Calculated properties

Calculations on tetragonal Ni₃V [I4/mmm] (lattice parameters set to NbNi₃ values) with DFT (LDA) yield a computed band gap of 0.00 eV.
With LDA+SOC, we obtain for CaCu5-type Cu₅Y a computed band gap of 0.00 eV.
Calculations on alpha-Ta₂C [P3̄m1] (at p = 3 GPa) with rev-vdW-DF2 yield a computed band gap of 0.00 eV. Experimentally, Ta2C (P-3m1) at ambient pressure has a band gap of 0 eV (a metal, no gap).
Calculations on zincblende ZnS (at p = 4.5 GPa) with PBE+D3 yield a computed band gap of 2.40 eV. In experiments on ZnS (sphalerite, F-43m) at ambient pressure, the band gap is 3.6 eV.
With PBE0@PBE, we obtain for antifluorite Li2S [Fm-3m] (-3% uniaxial strain along [111], other dimensions held) a computed band gap of 4.88 eV.
Calculations on CdTe (biaxially strained by -1.2% in the (001) plane) with PBE+D3(BJ)+SOC yield a computed band gap of 0.43 eV. Experimentally, unstrained CdTe (cubic, F-43m) has a band gap of 1.45 eV.
With GW (G0W0@PBE), we obtain for GaAlO3 [R3m] a computed band gap of 3.86 eV. As measured, GaAlO3 (alloy, R-3c) has a band gap of 6.45 eV (film, XPS energy-loss onset).
With r2SCAN0, we obtain for rhombohedral YScN₂ [R3m] a computed band gap of 4.33 eV.
With DFT-PBEsol, we obtain for RbO [P63/mmc] a computed band gap of 2.09 eV.
Calculations on AgCd [Pm-3m] (-2.4% uniaxial strain along [111]) with MS2 yield a computed band gap of 0.00 eV. In experiments on unstrained AgCd (Pm-3m), the band gap is 0 eV (metallic, no gap).
With AM05, we obtain for cubic Pb [Fm3̄m] (at p = 1 GPa) a computed band gap of 0.00 eV. Experimentally, Pb (Fm-3m) at ambient pressure has a band gap of 0 eV (a metal, no gap).
Calculations on α-Hf (+1.5% shear, axes [0001] and [112̄0]) with DFT-PBE yield a computed band gap of 0.00 eV. Measurements on unstrained Hf (hcp, P63/mmc) find a band gap of 0 eV (a metal, no gap).
Calculations on orthorhombic Ti₂ZrWN₂ [Amm2] (lattice parameters set to HfZrTi₂N₂ values) with DFT-r2SCAN yield a computed band gap of 0.00 eV.
Calculations on nickeline (NiAs) [P63/mmc] (+1% biaxial strain in the (0001) plane) with DFT (LDA) yield a computed band gap of 0.00 eV. Experimentally, unstrained NiAs (niccolite, P63/mmc) has a band gap of 0 eV (metallic, no gap).
With r2SCAN+rVV10, we obtain for AuAgCd2 [Fm-3m] a computed band gap of 0.00 eV.
With DFT (LDA), we obtain for ZrSiO4 [I41/amd] a computed band gap of 4.79 eV. When it is measured, the band gap is 6.5 eV (body-centred tetragonal, approximate experimental value).
With DFT-PBEsol, we obtain for layered LiRhO2 [R-3m] (remark: doubtful) a computed band gap of 1.36 eV.
With PBE0, we obtain for Hg4Te3Se [P-43m] a computed band gap of 0.00 eV.
With DFT-PBEsol, we obtain for YPt5 [P6/mmm] a computed band gap of 0.00 eV.
With DFT-HSE06, we obtain for tetragonal PbMg₄Si [P4/mmm] a computed band gap of 0.00 eV.
With HSE03, we obtain for tetragonal SiSe₂ [I4̄2d] a computed band gap of 3.04 eV. As measured, SiSe2 (phase not stated) has a band gap of 2.4 eV.
With HSE06@PBE, we obtain for rocksalt BaS [Fm3̄m] a computed band gap of 3.01 eV. When BaS (Fm-3m) is measured, the band gap is 3.88 eV.
Calculations on tetragonal AgTi₂ [I4/mmm] (biaxially strained by +1.5% in the (001) plane) with DFT-r2SCAN yield a computed band gap of 0.00 eV.
Calculations on rhombohedral RbO₃Cl [R3m] with GW (G0W0@PBE) (remark: doubtful: the step to a band edge, which was taken from another method's bands, may not hold here) yield a computed band gap of 8.72 eV.
With HSE06@PBE, we obtain for NaNO2 [Imm2] a computed band gap of 4.35 eV. Experiment gives NaNO2 (Imm2) an optical gap of 3.14 eV (293.15 K, optical absorption edge).
Calculations on tetragonal ordered ZnSe₀.₅Te₀.₅ [P4̄m2] with DFT (LDA) yield a computed band gap of 0.95 eV. When ZnSe0.5Te0.5 (alloy, F-43m) is measured, the band gap is 2.3 eV.
Calculations on orthorhombic W₂Ta [Fmmm] with DFT-PBEsol yield a computed band gap of 0.00 eV.
With GLLB-SC, we obtain for trigonal CdBeSSe [P3m1] (biaxially strained by -0.75% in the (0001) plane) a computed band gap of 2.06 eV.
With RPBE, we obtain for rocksalt MgS (biaxially strained by +2% in the (001) plane) a computed band gap of 2.68 eV.
With DFT-HSE06, we obtain for LiI [P63mc] a computed band gap of 5.15 eV. In experiments on LiI (P63mc), the optical gap is 6.12 eV (film, exciton spectrum).
Calculations on orthorhombic ordered Ge₀.₂₅Si₀.₇₅ [Fmm2] (+2% uniaxial deformation along [100], cell otherwise fixed) with RPBE yield a computed band gap of 0.22 eV.
With DFT-HSE06, we obtain for trigonal WAlCN [P3m1] a computed band gap of 0.00 eV.